Simulation summary

## AsFCl2 (space group Cm, No. 8), P = 4 GPa
optB88-vdW results
calculated E$_g$^dir: 3.003 eV

## ZnBa$_3$O$_4$ (space group R$\bar{3}$c)
AM05 results
calculated E$_g$^dir: 2.071 eV

## CBrN (space group Pmmn)
GW (G0W0 from r2SCAN) results
calculated E$_g$^dir: 8.735 eV

## UNa$_2$F$_8$ (space group I4/mmm), +2.4% biaxial strain in the (001) plane
DD-r2SCANH results
calculated E$_g$^dir: 8.393 eV

## rock-salt ZnO (space group Fm-3m), +0.75% uniaxial strain along [001]
hybrid DFT (HSE06) results
calculated E$_g$^dir: 3.862 eV
strain-induced change in total energy: 0.215 meV/atom
σ (uniaxial, tension positive): 1.019 GPa
experimental value: unstrained ZnO (P63mc): band gap 3.3 eV (298 K)

## NbInO$_4$ (space group C2/c)
hybrid DFT (HSE06) results
calculated E$_g$^dir: 3.980 eV
median of the optical transition energies: 8.996 eV

## TiZr$_2$S$_2$Se$_4$ (space group P3m1), -2% biaxial strain in the (0001) plane
HSE06+D3(BJ) results
remark: doubtful
calculated E$_g$^dir: 0.694 eV

## C$_3$H$_5$AuClN (space group P2$_1$/m), at 2 GPa
revPBE0 results
calculated E$_g$^dir: 5.382 eV

## AgCd2AlSe4 (space group Cm), +1.5% uniaxial strain along [100]
DFT (r2SCAN) results
calculated E$_g$^dir: 0.655 eV

## AlBNP (space group C2/m), at 15 GPa
hybrid DFT (HSE06) results
calculated E$_g$^dir: 2.292 eV
harmonic average of the effective mass of holes over crystal directions: 0.499 m0

## Ge2TeS3 (space group C2), +1% uniaxial strain along [010], other dimensions held
HSEsol results
calculated E$_g$^dir: 2.706 eV
median of the optical transition energies: 5.961 eV

## C$_8$H$_2$Cl$_4$O$_4$ (space group C2/m), at 4.5 GPa
DFT (r2SCAN) results
calculated E$_g$^dir: 3.527 eV

## Ga4TeSe3 (space group Cm), +2.4% uniaxial strain along [010]
SCAN results
calculated E$_g$^dir: 0.841 eV

## Hg$_2$MgSTe$_2$ (space group Cm), at 2 GPa
RS-DDH results
calculated E$_g$^dir: 0.876 eV

## RhC$_6$N$_6$H$_3$ (space group P$\bar{3}$1m)
DFT (r2SCAN) results
calculated E$_g$^dir: 5.683 eV

## Ge2S3Se (space group Pm)
r2SCAN+D3(BJ) results
calculated E$_g$^dir: 0.599 eV

## PNO$_2$F$_6$ (space group C2/m)
DD-PBE0 results
calculated E$_g$^dir: 9.909 eV

## lapieite (NiCuSbS$_3$)
hybrid DFT (HSE06) results
calculated E$_g$^dir: 1.424 eV

## C$_8$H$_{18}$N$_2$S$_4$ (space group C2/m)
ωB97X results
calculated E$_g$^dir: 7.783 eV

## PdS$_2$O$_5$ (space group C2/c)
r2SCANh results
calculated E$_g$^dir: 1.944 eV

## SnIrMnHf (space group F$\bar{4}$3m)
PBE0 results
calculated E$_g$^dir: 2.504 eV

## SiC (space group P3m1), +0.75% shear strain between [11-20] and [0001]
DFT (r2SCAN) results
calculated E$_g$^dir: 3.272 eV
experimental value: unstrained SiC (cubic, F-43m): smallest direct gap 6.0 eV (300 K)

## C$_2$H$_2$N$_2$O (space group Pnma)
B3PW91 results
calculated E$_g$^dir: 5.703 eV

## M'-TaYO$_4$, +1.2% shear strain between [100] and [010]
DFT-PBEsol results
calculated E$_g$^dir: 4.428 eV
experimental value: unstrained TaYO4 (C2/c): band gap 5.0 eV (transmittance)

## stannite-type CdCu$_2$SiTe$_4$, -1.2% biaxial strain in the (110) plane
hybrid DFT (HSE06) results
calculated E$_g$^dir: 1.288 eV
harmonic average of the effective mass of holes over crystal directions: 0.230 m0
strain-induced change in total energy: 2.517 meV/atom
mean in-plane stress σ$_∥$ (positive = tensile): -1.154 GPa

## sphalerite ZnTe, +2.4% shear strain between [110] and [001]
HISS results
calculated E$_g$^dir: 2.564 eV
harmonic average of the effective mass of holes over crystal directions: 0.260 m0
strain-induced change in total energy: 1.780 meV/atom
shear stress σ$_s$: 0.854 GPa
experimental value: unstrained ZnTe (F-43m): band gap 2.3 eV (300 K); unstrained ZnTe (zincblende, F-43m): hole mass 0.6 m_e

## ZnAg$_2$Zr$_2$F$_{14}$ (space group C2/m)
DFT (r2SCAN) results
calculated E$_g$^dir: 0.839 eV

## PbO$_2$ (space group C2/m)
hybrid DFT (HSE06) results
calculated E$_g$^dir: 0.771 eV

## CdHg$_2$STe$_2$ (space group I$\bar{4}$m2), on the lattice of Hg2ZnSTe2
HSE12 results
calculated E$_g$^dir: 0.945 eV

## HfSiO4 (space group I41/amd), +1% biaxial strain in the (001) plane, other dimensions held
hybrid DFT (HSE06) results
calculated E$_g$^dir: 7.509 eV
strain-induced change in total energy: 3.011 meV/atom
mean in-plane stress σ$_∥$ (positive = tensile): 4.890 GPa

## CS$_{14}$ (space group R$\bar{3}$m)
HSE06+D3 results
calculated E$_g$^dir: 3.775 eV

## Pb4MgSeTe4 (space group I4/mmm)
hybrid DFT (HSE06) results
calculated E$_g$^dir: 1.381 eV
median of the optical transition energies: 2.648 eV